Calculated properties

formula	symmetry	case	functional	remark	result	experiment
monoclinic HfSnTe2Se2	No. 5	+1.5% uniaxial strain along [100]	PW91	doubtful	orientationally averaged effective hole mass (harmonic average) 0.909 m0	-
MnTe2	P63/mmc	-	DFT (LDA)	doubtful	V/N 21.8 Å³/atom	MnTe2 (Pa-3): volume 27.89 Å³/atom (diffraction)